First-principles data

formula & symmetry & system & functional & volume [Å³/atom] & expt. \\
\hline
Pb5SnSe6 & P-3m1 & +1% biaxial strain in the (11-20) plane & hybrid DFT (HSE06) & 29 & - \\
orthorhombic Cr$_{6}$FeNi$_{5}$ intermetallic & Immm, orthorhombic & - & MEAM (force field) & 11 & - \\
n = 2 Ruddlesden–Popper Ti$_{2}$Sr$_{3}$O$_{7}$ & - & - & DFT (PBEsol) & 13 & volume 12.92 Å³/atom (diffraction) \\
monoclinic C$_{7}$H$_{6}$Cl$_{4}$N$_{2}$O$_{2}$ & Cc, monoclinic & pressure: 4 GPa & r2SCAN+D3(BJ) & 11 & C7H6Cl4N2O2 (Cc) at ambient pressure: volume 13.28 Å³/atom (295 K, diffraction) \\